Computed values

Q: What does SevenNet-0 (machine-learned potential) give for Co₈Pd₃ [No. 12]?
A: The modulus of rigidity (Hill average) is 39.14 GPa, the aggregate Young's modulus Y (VRH) is 109.1 GPa, the Poisson's ratio (Voigt–Reuss–Hill average) is 0.394, the polycrystalline P-wave velocity is 4.805 km s⁻¹, the shear sound speed (polycrystalline) is 2.009 km s⁻¹ and the θ_D from the mean sound velocity is 293.0 K.

Task: estimate the SevenNet-l3i5 (machine-learned potential) result for BaPbHf₂O₆ [No. 225].
Answer: volume per atom 14.6 Å³/atom

Task: estimate the PBEsol result for InAlZnO₄ [No. 160].
Answer: mass per unit volume 5.725 g/cm³, average nearest-neighbour interatomic distance 1.948 Å, lattice parameter a 3.259 Å, lattice constant c 25.66 Å and Al-site bond length averaged over the 5 nearest neighbours 1.882 Å

Task: estimate the HSE06 result for GaSe [No. 194] (remark: doubtful: it includes the strain energy of another functional's geometry).
Answer: formation energy per atom -0.33 eV atom⁻¹
Experiment gives GaSe (phase not stated) a formation enthalpy of -146.4 kJ/mol (298 K).

Task: estimate the RPA@r²SCAN result for Ta3Nb2Rh [P4/mmm].
Answer: formation energy per atom -0.18 eV atom⁻¹

Q: What does SevenNet-0 (machine-learned potential) give for CaLaNi4As4 [P4/mmm] (remark: without LO-TO splitting)?
A: The ω_max(Γ) is 228 cm⁻¹.

Task: estimate the PET-OMAD-S (machine-learned potential) result for In₅Bi₃S₃ [No. 25].
Answer: volume per atom 34.6 Å³/atom

Q: What does PET-OMAD-S (machine-learned potential) give for Cd7Se5Te2 [R3m] (remark: without LO-TO splitting)?
A: The ω_max(Γ) is 193 cm⁻¹.

Task: estimate the GLLB-SC result for SbS2 [C2/m].
Answer: computed bandgap 1.98 eV

Q: What does r²SCAN+rVV10 give for α-PbO [No. 129] (ε_[100] = +2%, uniaxial)?
A: The volume per atom is 19.8 Å³/atom.
In the lab, unstrained PbO (P4/nmm) shows a volume of 19.64 Å³/atom (2 K, diffraction).

Task: estimate the MACE-MPA-0 (machine-learned potential) result for Zr₂CuAu₃ [No. 99].
Answer: lowest optical phonon frequency at Γ (imaginary shown as negative) 60.60 cm⁻¹

Q: What does LDA (VWN) give for Y₂PbSi [No. 38] (same cell size and shape as Y₂SiGe)?
A: The average DOS within approximately ±0.2 eV of the Fermi level is 0.470 states/eV per atom and the mean Fermi speed is 4.710 10⁵ m/s.

Q: What does HSE06 give for Sr₃Pb₅O₈ [No. 107] (remark: doubtful)?
A: The hole conductivity effective mass (directional harmonic mean) is 1.813 m₀.

Task: estimate the B1WC result for Cu₂HgSiTe₄ [No. 31].
Answer: computed bandgap 0.97 eV

Task: estimate the PBEsol result for Ca₂CoCuO₄ [No. 71] (100% unlike-species pairs, Immm ordering).
Answer: average DOS within approximately ±0.4 eV of the Fermi level 0.588 states/eV per atom, spin polarization near the Fermi level -72.24 %, maximum zone-centre phonon frequency ω_max of the modelled cell 660.3 cm⁻¹, maximum site-projected spin moment 2.165 Bohr magnetons and configurational energy (Cmmm ordering taken as zero) -5.031 meV/atom

Task: estimate the rVV10 result for MnGeBr₄ [No. 12] (remark: doubtful).
Answer: electron effective mass 1.88 m₀

Task: estimate the WC result for KTlAu₂I₄ [No. 23] (biaxially strained by -1.2% in the (010) plane).
Answer: computed minimum vertical band gap 2.524 eV

Q: What does rVV10 give for Ge₂H₁₂B₂N₂ [No. 14]?
A: The electron effective mass is 0.81 m₀.

Q: What does r2SCAN give for ordered Ta₃W₀.₅Mo₀.₅ [No. 47]?
A: The mass per unit volume is 16.24 g/cm³ and the average nearest-neighbour interatomic distance is 2.809 Å.

Task: estimate the EAM (force field) result for WMo₄Ni [No. 156].
Answer: elastic stiffness c44 43.96 GPa, Poisson's ratio (Voigt–Reuss–Hill average) 0.334, polycrystalline P-wave velocity 4.226 km s⁻¹, shear sound speed (polycrystalline) 2.111 km s⁻¹ and θ_D from the mean sound velocity 276.9 K

Task: estimate the r2SCAN result for ordered Hf₀.₄Zr₀.₄Ti₀.₂O₂ [No. 160].
Answer: volume per atom 10.5 Å³/atom

Q: What does PET-OMat-S (machine-learned potential) give for Pb7SSe5Te [R3m] (+3% uniaxial strain along [0001])?
A: The energy difference ΔE with respect to the unstrained lattice is 3.199 meV/atom and the uniaxial stress (+ tensile, − compressive) is 1.172 GPa.

Q: What does PET-OMat-S (machine-learned potential) give for TiW₂AlC₂ [No. 194]?
A: The volume per atom is 12.2 Å³/atom.

Q: What does HSE06 give for CrB-type ScSi [No. 63] (biaxially strained by +3% in the (100) plane)?
A: The average DOS within approximately ±0.2 eV of the Fermi level is 0.401 states/eV per atom and the mean Fermi speed is 5.963 10⁵ m/s.

Task: estimate the PBEsol result for CeZnIn [No. 194] (biaxially strained by +0.75% in the (112̄0) plane) (remark: doubtful).
Answer: average DOS within approximately ±0.2 eV of the Fermi level 2.326 states/eV per atom

Task: estimate the TM result for Nb₄Ru₅Al [No. 123].
Answer: computed bandgap 0.00 eV

Task: estimate the PET-MAD-S 1.6 (machine-learned potential) result for Sr₂CuO₂I [No. 166] (biaxially strained by -0.8% in the (0001) plane).
Answer: volume per atom 23.6 Å³/atom

Q: What does PBEsol+SOC give for HfFe2 [Fd-3m]?
A: The computed bandgap is 0.00 eV.

Q: What does HSE12s+SOC give for Ti2AuNiCu2In2 [P-4m2]?
A: The computed bandgap is 0.00 eV.

Task: estimate the PET-OMat-S (machine-learned potential) result for V₄Pd₅Pt₃ [No. 5] (+4.5% (001) biaxial strain, out-of-plane dimension fixed).
Answer: energy difference ΔE with respect to the unstrained lattice 70.31 meV/atom and half-trace of the in-plane stress tensor (compression negative) 15.42 GPa

Q: What does HSE06 give for CuCo3Al2 [P4/mmm]?
A: The computed bandgap is 0.00 eV.

Task: estimate the rev-vdW-DF2 result for ordered Ga₀.₈₇₅Al₀.₁₂₅Te₀.₂₅Se₀.₇₅ [No. 156] (ε_[11̄00] = +1%, uniaxial).
Answer: electron effective mass 0.09 m₀